Simulation summary

Q: What does PET-OMat-S (machine-learned potential) give for SrCa2F6 in P-31m?
A: The frequency of the lowest Γ-point optical mode (negative values denote imaginary frequencies) is 86.98 cm^-1.

Q: What does MACE-MPA-0 (machine-learned potential) give for Na2SiS3 in No. 36?
A: The compression modulus is 30 GPa.

Q: What does DFT (PBEsol) give for LiPd2Au9 in No. 164?
A: The frequency of the lowest Γ-point optical mode (negative values denote imaginary frequencies) is 51.96 cm^-1.

Task: estimate the AM05 result for Sr2Pd in No. 139.
Answer: volume 34 Å³/atom

Q: What does DFT (PBEsol) give for MgCu2GeTe4 in No. 121 (+4.5% (001) biaxial strain)?
A: The calculated bandgap is 0.0 eV.

Experiment gives MgO2 (Pa-3) an optical gap of 4.41 eV (nanostructure, UV-Vis absorption).
Q: What does LDA (VWN) give for pyrite-type magnesium peroxide (-4.5% (001) biaxial strain)?
A: The calculated bandgap is 4.1 eV.

Task: estimate the PET-OMat-S (machine-learned potential) result for Sc3RuGa2Al3 in No. 189.
Answer: E_form -0.6 eV atom⁻¹

Task: estimate the CHGNet 0.3.0 (machine-learned potential) result for yttrium niobate in No. 13 (+2.4% strain along the [100] axis, no transverse cell relaxation).
Answer: frequency of the lowest Γ-point optical mode (negative values denote imaginary frequencies) 107.1 cm^-1

Q: What does DFT (LDA) give for Sn2PbSi in C2?
A: The E_form is 0.2 eV atom⁻¹.

Task: estimate the DFT (r2SCAN) result for chalcopyrite CuTlSe2 (remark: without LO-TO splitting).
Answer: maximum zone-center phonon frequency (no LO-TO splitting) 191 cm^-1

Task: estimate the hybrid DFT (HSE06) result for TaAu in No. 129.
Answer: volume 17 Å³/atom

Measurements on unstrained BiCuOS0.5Se0.5 (alloy, P4/nmm) find a band gap of 0.89 eV (infrared diffuse reflectance).
Task: estimate the HSE06+D3(BJ) result for Cu2Bi2O2SSe in No. 99 (uniaxial strain ε = +2.4% along [001]).
Answer: calculated bandgap 1.5 eV

Q: What does MS-PBEl give for CaAg2S2 in No. 141 (remark: doubtful)?
A: The directional harmonic mean hole mass ⟨1/mh*⟩⁻¹ is 0.421 mₑ.

Task: estimate the DFT (PBEsol) result for CuInBi in P63mc.
Answer: N(E) within ~0.2 eV of EF 0.457 states/eV per atom

Task: estimate the hybrid DFT (HSE06) result for Rb2LiIrBr6 in No. 164 (+1.2% (11-20) biaxial strain).
Answer: calculated bandgap 3.2 eV

Task: estimate the DFT (LDA) result for TiMnTe4 in No. 164.
Answer: compression modulus 41 GPa

Q: What does rVV10 give for NbZrS3Te in No. 156?
A: The stiffness matrix element C33 is 48.86 GPa, the stiffness matrix element C44 is 11.79 GPa and the Poisson's ratio (Hill) is 0.242.

Task: estimate the DFT (r2SCAN) result for AuAlS2 in No. 166 (+2% biaxial strain parallel to (0001), zero out-of-plane strain).
Answer: strain-induced change in total energy 7.243 meV per atom and mean in-plane normal stress in the tension-positive convention 2.955 GPa

Q: What does HSE12 give for Cu3In in No. 139 (lattice fixed to that of Cu3Al) (remark: without LO-TO splitting)?
A: The maximum zone-center phonon frequency (no LO-TO splitting) is 262 cm^-1.

Q: What does PBEsol+U give for MgZn4Te5 in No. 119?
A: The calculated lowest direct band-gap energy E_dir is 1.691 eV.

Q: What does PET-OMat-S (machine-learned potential) give for LiYTe2 in I41/amd?
A: The E_form is -1.3 eV atom⁻¹.

Task: estimate the PET-MAD-S 1.6 (machine-learned potential) result for CsKLi2Se2 in No. 99.
Answer: G_Hill 11.45 GPa, E_VRH 28.18 GPa, stiffness matrix element C11 43.86 GPa, stiffness matrix element C12 6.50 GPa, stiffness matrix element C13 11.79 GPa and stiffness matrix element C33 18.72 GPa

Q: What does DFT (r2SCAN) give for Ru3PdAl4 in No. 47?
A: The N(E) within ~0.2 eV of EF is 0.464 states/eV per atom.

Q: What does hybrid DFT (HSE06) give for Ti2GaB6 in R-3m?
A: The frequency of the lowest Γ-point optical mode (negative values denote imaginary frequencies) is 142.4 cm^-1.

Task: estimate the hybrid DFT (HSE06) result for Mg3MoN4 in No. 31.
Answer: length of lattice vector a 6.712 Å, lattice parameter b 5.804 Å, length of lattice vector c 5.226 Å, crystallographic density Dx 3.669 g/cm³ and average nearest-neighbor distance ⟨dNN⟩ 1.927 Å

Q: What does DFT (PBEsol) give for TiNiGe in Pnma (-2% uniaxial strain along [010])?
A: The calculated bandgap is 0.0 eV.

Task: estimate the hybrid DFT (HSE06) result for LaPdSn in P-62m.
Answer: N(E) within ~0.2 eV of EF 0.224 states/eV per atom

Q: What does DFT (PBEsol) give for PdAlO2 in No. 166?
A: The stiffness matrix element C33 is 651.5 GPa, the stiffness matrix element C44 is 53.40 GPa, the Poisson's ratio (Hill) is 0.290, the longitudinal wave speed cL in a polycrystal is 7.115 km s⁻¹, the vt (polycrystal) is 3.869 km s⁻¹ and the θD from elastic constants is 590.5 K.

Task: estimate the SevenNet-0 (machine-learned potential) result for Cd3Hg2SeTe4 in No. 160 (-0.8% (10-10) biaxial strain).
Answer: frequency of the lowest Γ-point optical mode (negative values denote imaginary frequencies) 15.76 cm^-1

Task: estimate the hybrid DFT (HSE06) result for K3Ag3Bi2 in No. 166 (remark: doubtful: it includes the strain energy of another functional's geometry).
Answer: E_form -0.3 eV atom⁻¹

Q: What does HSE12s give for monoclinic BaBiO3 in C2/m (+2% biaxial strain in the (001) plane, other dimensions held)?
A: The calculated lowest direct band-gap energy E_dir is 2.183 eV, the strain-induced change in total energy is 11.02 meV per atom and the mean in-plane normal stress in the tension-positive convention is 5.181 GPa.

Q: What does DFT (PBEsol) give for Zr3W2AlC2 in P3m1?
A: The frequency of the lowest Γ-point optical mode (negative values denote imaginary frequencies) is -28.31 cm^-1.